Compound	Space group	Method	Result	experiment
Fr3TeSe	P-6	r²SCAN	ε(0) 8	-
alpha-PbO	P4/nmm	HSE	calculated E$_{gap}$ 1.9 eV	band gap = 1.94 eV (300 K, optical absorption)